First-principles data

According to GGA-PBE, ZrGeSi2O8 in C2 (-4.5% biaxial strain in the (100) plane, other dimensions held) has a calculated smallest direct gap of 4.533 eV.
At the GGA-PBE level, MnFe2Co2 in Fmmm (+2.25% biaxial strain in the (001) plane) shows a density of states within about 0.2 eV of the Fermi level of 1.133 states/eV per atom, a spin polarisation near the Fermi level of 8.00 % and a largest spin moment on one atom of 2.483 μB.
At the PW91 level, SrCaSn₂O₆ in No. 123 shows a volume of 13.9 Å³/atom.
At the GGA-PBE level, NiBi2 in P31m (on the lattice of PtBi2) (remark: doubtful) shows a density of states within about 0.2 eV of the Fermi level of 0.535 states/eV per atom.
At the SevenNet-l3i5 (machine-learned potential) level, BaPbSn₂O₆ in No. 123 (remark: without LO-TO splitting) shows a top optical phonon of 667 cm-1.
According to GGA-PBEsol, InGaAl₂As₃Sb in No. 4 has a volume of 25.5 Å³/atom.
At the EAM (force field) level, Ti3Ta2 in P3m1 (remark: without LO-TO splitting) shows a top optical phonon of 271 cm-1.
According to GGA-PBE, an atomically thin sheet of gallium(II) sulfide (in-plane strain: +1.2%, biaxial) has an energy relative to the unstrained cell of 2.116 meV/atom and a mean in-plane stress, positive in tension of 1.105 N/m.
According to PET-OMAD-S+D3(BJ) (machine-learned potential), In₃GaSe₃S in No. 156 has an elastic constant C44 of 11.07 GPa and a Poisson's ratio (Hill average) of 0.291.
At the PET-MAD-S 1.6 (machine-learned potential) level, LaPbAlNbO₆ in No. 216 ((001)-plane biaxial strain: -4.5%) shows an energy relative to the unstrained cell of 57.63 meV/atom and a mean in-plane stress, positive in tension of -18.52 GPa.
According to GGA-PBEsol, Hf2ZrTi2N5 in I4/mmm (+1.5% biaxial strain in the (001) plane, other dimensions held) has a density of states within about 0.2 eV of the Fermi level of 0.416 states/eV per atom, an energy relative to the unstrained cell of 10.21 meV/atom and a mean in-plane stress, positive in tension of 9.972 GPa.
At the non-SCC DFTB (tight binding) level, orthorhombic tridymite (silica) in No. 20 (under uniaxial strain of -1% in the [001] direction) shows an energy relative to the unstrained cell of 0.167 meV/atom and a uniaxial stress, positive in tension of -0.387 GPa.
At the CHGNet 0.3.0 (machine-learned potential) level, magnetite (iron(II,III) oxide) in No. 227 (under uniaxial strain of +1.2% in the [111] direction) (remark: not the ground state) shows an energy relative to the unstrained cell of -3.654 meV/atom and a uniaxial stress, positive in tension of 0.189 GPa.
At the GGA-PBE level, zinc-blende GeC in F-43m (+1% biaxial strain in the (001) plane) shows an energy relative to the unstrained cell of 2.530 meV/atom and a mean in-plane stress, positive in tension of 3.344 GPa.
According to GGA-PBE, NaLiC2 in C2/c (-1.5% biaxial strain in the (001) plane) has an energy relative to the unstrained cell of 1.401 meV/atom and a mean in-plane stress, positive in tension of -0.898 GPa.
According to PW91, Cd₂ZnTe₃ in No. 44 (-3% (010) biaxial strain, out-of-plane dimension fixed) has a hole mass (harmonic mean over directions) of 0.188 m_e.
At the TPSS level, alpha-CsPbI3 in Pm-3m shows a volume of 52.8 Å³/atom. Experiment gives CsPbI3 (Pnma) a volume of 44.51 Å³/atom (295 K, diffraction).
According to TPSS, indium in No. 141 has a density of states within about 0.2 eV of the Fermi level of 0.522 states/eV per atom and a mean Fermi velocity of 13.40 10⁵ m/s.
At the vdW-DF-cx level, NiNbS₄ in No. 187 ((0001)-plane biaxial strain: -1.2%) shows a density of states within about 0.2 eV of the Fermi level of 0.583 states/eV per atom, an energy relative to the unstrained cell of 3.038 meV/atom and a mean in-plane stress, positive in tension of -1.948 GPa.
According to r2SCAN meta-GGA, NiAuSn₈ in No. 21 (under uniaxial strain of +1.5% in the [001] direction) has a calculated band gap of 0.00 eV.
At the LAK level, Ga₆AlSb₇ in No. 44 (at 3 GPa) shows a volume of 29.1 Å³/atom.
At the PET-OMAD-S (machine-learned potential) level, selenium in No. 221 shows a volume of 21.6 Å³/atom. Measurements on Se (P21/c) find a volume of 28.47 Å³/atom (173 K, diffraction).
According to MACE-MPA-0 (machine-learned potential), an atomically thin sheet of InBiPBr (in-plane strain: +4%, biaxial) has an energy relative to the unstrained cell of 12.14 meV/atom and a mean in-plane stress, positive in tension of 1.262 N/m.
At the RPBE level, a sheet of RuNiCl6 shows an electron affinity of 5.75 eV.